Task: estimate the DFT-r2SCAN result for tetragonal MnTe (manganese monotelluride) in I4/m, no. 87 (cell parameters taken from NiTe).
Answer: elastic constant C44 47.06 GPa and largest spin moment on one atom 3.640 μB
When unstrained MnTe (hexagonal NiAs type, P63/mmc) is measured, the ordered moment is 4.8 μB (for Mn, neutron diffraction).

Q: What does PET-MAD-S 1.6 (machine-learned potential) give for tetragonal Sn2Pb2SeS3 in I4/mmm, no. 139?
A: The elastic constant C44 is 15.48 GPa, the Poisson's ratio (Hill average) is 0.288, the longitudinal speed of sound in a polycrystal is 3.721 km/s, the transverse speed of sound in a polycrystal is 2.030 km/s and the elastic Debye temperature is 226.2 K.

Task: estimate the optB88-vdW result for Cu3Au-type Ir3Nb.
Answer: elastic constant C44 241.4 GPa, Poisson's ratio (Hill average) 0.237, longitudinal speed of sound in a polycrystal 5.625 km/s, transverse speed of sound in a polycrystal 3.302 km/s and elastic Debye temperature 440.7 K

Task: estimate the PET-OMat-S (machine-learned potential) result for trigonal Lu2S2Te in P-3m1, no. 164.
Answer: elastic constant C44 36.57 GPa, Poisson's ratio (Hill average) 0.352, longitudinal speed of sound in a polycrystal 3.673 km/s, transverse speed of sound in a polycrystal 1.755 km/s and elastic Debye temperature 200.2 K

Task: estimate the MACE-MPA-0 (machine-learned potential) result for tetragonal Au7CoSi2 in I4/mmm, no. 139.
Answer: elastic constant C44 33.55 GPa, Poisson's ratio (Hill average) 0.406, longitudinal speed of sound in a polycrystal 3.251 km/s, transverse speed of sound in a polycrystal 1.293 km/s and elastic Debye temperature 167.5 K

Task: estimate the PET-OMAD-S (machine-learned potential) result for rhombohedral Ag3Na2RbP2 in R-3m, no. 166.
Answer: elastic constant C44 19.04 GPa, Poisson's ratio (Hill average) 0.297, longitudinal speed of sound in a polycrystal 3.396 km/s, transverse speed of sound in a polycrystal 1.824 km/s and elastic Debye temperature 213.1 K

Q: What does Stillinger-Weber (force field) give for Hg2Zn2S3Se in R3m?
A: The elastic constant C44 is 27.07 GPa, the Poisson's ratio (Hill average) is 0.329, the longitudinal speed of sound in a polycrystal is 4.258 km/s, the transverse speed of sound in a polycrystal is 2.149 km/s and the elastic Debye temperature is 251.3 K.

Task: estimate the SevenNet-0 (machine-learned potential) result for tetragonal AgNb8 in I4/mmm, no. 139.
Answer: elastic constant C44 10.55 GPa, Poisson's ratio (Hill average) 0.466, longitudinal speed of sound in a polycrystal 4.497 km/s, transverse speed of sound in a polycrystal 1.136 km/s and elastic Debye temperature 146.2 K

Q: What does MACE-MPA-0 (machine-learned potential) give for trigonal Li2SrBaP2 in P-3m1, no. 164?
A: The elastic constant C44 is 28.22 GPa, the Poisson's ratio (Hill average) is 0.244, the longitudinal speed of sound in a polycrystal is 4.915 km/s, the transverse speed of sound in a polycrystal is 2.860 km/s and the elastic Debye temperature is 327.6 K.

Task: estimate the PET-OMat-S (machine-learned potential) result for tetragonal Al5Co2Nb in I4/mmm, no. 139.
Answer: elastic constant C44 101.4 GPa, Poisson's ratio (Hill average) 0.243, longitudinal speed of sound in a polycrystal 6.938 km/s, transverse speed of sound in a polycrystal 4.043 km/s and elastic Debye temperature 555.3 K

Task: estimate the PET-OMAD-S (machine-learned potential) result for hexagonal Sc4GaC2Pb in P-6m2, no. 187.
Answer: elastic constant C44 39.59 GPa, Poisson's ratio (Hill average) 0.243, longitudinal speed of sound in a polycrystal 5.120 km/s, transverse speed of sound in a polycrystal 2.985 km/s and elastic Debye temperature 378.9 K

Task: estimate the PET-OMat-S (machine-learned potential) result for trigonal SnFe5 in P-3m1, no. 164.
Answer: elastic constant C44 53.02 GPa, Poisson's ratio (Hill average) 0.315, longitudinal speed of sound in a polycrystal 4.739 km/s, transverse speed of sound in a polycrystal 2.461 km/s and elastic Debye temperature 348.5 K

Q: What does MACE-MPA-0+D3(BJ) (machine-learned potential) give for hexagonal Al3InS4 in P63mc, no. 186?
A: The elastic constant C44 is 8.98 GPa and the Poisson's ratio (Hill average) is 0.266.

Q: What does PET-OMAD-S (machine-learned potential) give for LaTa2Sn2 in I4/mmm?
A: The elastic constant C44 is 71.15 GPa and the Poisson's ratio (Hill average) is 0.329.

Task: estimate the MACE-MPA-0 (machine-learned potential) result for rhombohedral Zn3Be2S3Te2 in R3m, no. 160.
Answer: elastic constant C44 21.62 GPa, Poisson's ratio (Hill average) 0.321, longitudinal speed of sound in a polycrystal 4.374 km/s, transverse speed of sound in a polycrystal 2.245 km/s and elastic Debye temperature 270.4 K

Task: estimate the MACE-MPA-0 (machine-learned potential) result for tetragonal InZn3Ca in I4mm, no. 107.
Answer: elastic constant C44 21.76 GPa, Poisson's ratio (Hill average) 0.343, longitudinal speed of sound in a polycrystal 3.447 km/s, transverse speed of sound in a polycrystal 1.687 km/s and elastic Debye temperature 203.2 K

Task: estimate the PET-OMat-S (machine-learned potential) result for TiNi2Pt in P4/mmm.
Answer: elastic constant C44 138.0 GPa, Poisson's ratio (Hill average) 0.290, longitudinal speed of sound in a polycrystal 5.540 km/s, transverse speed of sound in a polycrystal 3.011 km/s and elastic Debye temperature 425.8 K

Task: estimate the MACE-MPA-0 (machine-learned potential) result for Co3CuAl6 in P3m1.
Answer: elastic constant C44 77.56 GPa, Poisson's ratio (Hill average) 0.255, longitudinal speed of sound in a polycrystal 7.056 km/s, transverse speed of sound in a polycrystal 4.049 km/s and elastic Debye temperature 556.7 K

Task: estimate the EAM (force field) result for tetragonal Ag3Ti in I4/mmm, no. 139.
Answer: elastic constant C44 49.84 GPa, Poisson's ratio (Hill average) 0.370, longitudinal speed of sound in a polycrystal 4.099 km/s, transverse speed of sound in a polycrystal 1.863 km/s and elastic Debye temperature 241.8 K

Task: estimate the AM05 result for K2Pd in P6/mmm.
Answer: elastic constant C44 1.18 GPa

Q: What does SevenNet-0 (machine-learned potential) give for tetragonal Co2RuNb in I4/mmm, no. 139 (remark: doubtful: it relaxed to a cell whose proportions differ from the given one's by over 8%)?
A: The elastic constant C44 is 64.62 GPa, the Poisson's ratio (Hill average) is 0.402, the longitudinal speed of sound in a polycrystal is 5.322 km/s, the transverse speed of sound in a polycrystal is 2.159 km/s and the elastic Debye temperature is 309.8 K.

Task: estimate the DFT-r2SCAN result for cubic CuCa in Pm-3m, no. 221 (cell parameters taken from CaZn).
Answer: elastic constant C44 14.87 GPa, Poisson's ratio (Hill average) 0.258, longitudinal speed of sound in a polycrystal 3.696 km/s, transverse speed of sound in a polycrystal 2.110 km/s and elastic Debye temperature 240.7 K

Q: What does PET-OMat-S (machine-learned potential) give for tetragonal Al3Zn5La2 in P-4m2, no. 115?
A: The elastic constant C44 is 44.31 GPa, the Poisson's ratio (Hill average) is 0.279, the longitudinal speed of sound in a polycrystal is 4.552 km/s, the transverse speed of sound in a polycrystal is 2.522 km/s and the elastic Debye temperature is 306.8 K.

Task: estimate the PET-OMAD-S (machine-learned potential) result for Ga4Al2As3Sb3 in P3m1.
Answer: elastic constant C44 27.69 GPa, Poisson's ratio (Hill average) 0.267, Vickers hardness (empirical estimate) 4.556 GPa, longitudinal speed of sound in a polycrystal 4.370 km/s, transverse speed of sound in a polycrystal 2.464 km/s and elastic Debye temperature 276.6 K